Within DFT (r2SCAN), Rh2O3(II)-type gallium oxide is found to have a V/N of 9 Å^3/atom. Experimentally, Ga2O3 (C2/m) has a volume of 10.44 Å³/atom (273 K, diffraction). Within DFT-PBEsol, Ba2Ir2Al7Cd in P2/m, monoclinic is found to have a V/N of 21 Å^3/atom. Ru2MoNiAl4 in P4mm was studied in PET-OMat-S (machine-learned potential), where its V/N equals 14 Å^3/atom. antifluorite Rb2O in Fm-3m (at 0.5 GPa) was studied in MACE-MPA-0 (machine-learned potential), where its V/N equals 26 Å^3/atom. In the lab, Rb2O (Fm-3m) at ambient pressure shows a volume of 25.52 Å³/atom (diffraction). ZrTi7N4 in Amm2, orthorhombic ([100] axis strained uniaxially by +2.4%) was studied in GFN1-xTB (tight binding), where its V/N equals 13 Å^3/atom. Within HSE12s+SOC, GaPbBi2 in Fm-3m is found to have a V/N of 29 Å^3/atom. Within hybrid DFT (HSE06), Pt2PdNi3 in P3m1, trigonal is found to have a V/N of 14 Å^3/atom. Within rev-vdW-DF2, TiPt2S3Se3 in Cm, monoclinic is found to have a V/N of 21 Å^3/atom. Within MS-B86bl, PuRh3 in Pm-3m, cubic (biaxial ε_∥ = +3%, (110) plane) is found to have a V/N of 16 Å^3/atom. Measurements on unstrained PuRh3 (Pm-3m) find a volume of 16.11 Å³/atom (diffraction). Within SCAN, SrGeH6 in Fm-3m is found to have a V/N of 16 Å^3/atom. WSi4C5 in P3m1 was studied in PET-MAD-S 1.6 (machine-learned potential), where its V/N equals 11 Å^3/atom. W6PtNi in P4/mmm was studied in DFT (r2SCAN), where its V/N equals 15 Å^3/atom. Cd4S3Te in C2/m, monoclinic was studied in PET-OMat-S (machine-learned potential), where its V/N equals 23 Å^3/atom. Within DFT-PBEsol, CaAg2Sn2 in I4/mmm, tetragonal is found to have a V/N of 24 Å^3/atom. Within DFT-PBEsol, beta-brass (CuZn) is found to have a V/N of 12 Å^3/atom. Experiment gives it a volume of 12.77 Å³/atom (diffraction). La4Zn4InGa3 in Pm, monoclinic was studied in PET-OMat-S (machine-learned potential), where its V/N equals 24 Å^3/atom. Within DFT-PBEsol, Co2Pt2Ni in Imm2, orthorhombic (biaxial ε_∥ = -2.25%, (001) plane) is found to have a V/N of 12 Å^3/atom. Within EAM (force field), Ag7Cu in P4/mmm, tetragonal (biaxial ε_∥ = -1%, (110) plane) is found to have a V/N of 16 Å^3/atom. Ag2LiSbS4 in I-42m, tetragonal was studied in WC, where its V/N equals 23 Å^3/atom. TiMo2VTe8 in Pmm2, orthorhombic was studied in r²SCAN+rVV10, where its V/N equals 26 Å^3/atom. Within DFT (r2SCAN), Nb2SiC in P63/mmc (+1% biaxial strain in the (0001) plane) is found to have a V/N of 14 Å^3/atom. Within DFT (r2SCAN), Ca2Au5Al2 in P4/mmm, tetragonal (biaxial ε_∥ = -1%, (100) plane) is found to have a V/N of 20 Å^3/atom. Sn4S3Te in Amm2, orthorhombic was studied in optB88-vdW, where its V/N equals 27 Å^3/atom. Within rev-vdW-DF2, phosphorus pentabromide in P4/nmm, tetragonal is found to have a V/N of 31 Å^3/atom. Experimentally, PBr5 (Pbcm) has a volume of 32.83 Å³/atom (diffraction).